According to r²SCAN+rVV10, triclinic MgP4O6Cl10 (P-1) has a cell volume per atom of 22.2 Å3/atom. When it is measured, the volume is 23.18 Å³/atom (diffraction).
According to r2SCAN, DyMg2In3 (P4/mmm) has a cell volume per atom of 23.6 Å3/atom.
According to r2SCAN, B19 Mg0.5Cd0.5 has a cell volume per atom of 20.9 Å3/atom. When it is measured, the volume is 21.31 Å³/atom (diffraction).
According to r²SCANh, tetragonal AgCu15P16N32 (I-4) has a cell volume per atom of 9.6 Å3/atom.
According to r2SCAN, orthorhombic Sr2ZnSi (Amm2) has a cell volume per atom of 29.7 Å3/atom.
At the r²SCAN+rVV10 level, monoclinic Zr2CoP (P2_1/m) shows a cell volume per atom of 16.6 Å3/atom.
According to r2SCAN, monoclinic Zn15TcO16 (Cm) has a cell volume per atom of 12.0 Å3/atom.
At the HSEsol level, triclinic Ag16Al15BTe8Se24 (P1) shows a cell volume per atom of 24.9 Å3/atom.